Within LDA, α-KrF2 (under 8 GPa pressure) (remark: without LO-TO splitting) is found to have a highest phonon wavenumber at q = 0 (without LO–TO splitting) of 529 1/cm.
Within HISS+SOC, Sn6Se5Te (No. 12) (cell parameters taken from Pb6Se5Te) (remark: doubtful: the gap is so narrow that the bands may be crossed or inverted) is found to have a calculated direct band gap of 0.131 eV.
Cd3Zn2S4Se (No. 160) was studied in BEEF-vdW, where its ΔHf equals -0.71 eV atom⁻¹.
trigonal Se (No. 152) (+1.5% uniaxial deformation along [1-100], cell otherwise fixed) was studied in rVV10 (remark: doubtful: it relaxed to a cell whose proportions differ from the given one's by over 8%), where its calculated direct band gap equals 0.655 eV. In experiments on unstrained Se (P3221), the smallest direct gap is 1.95 eV (at an unstated temperature).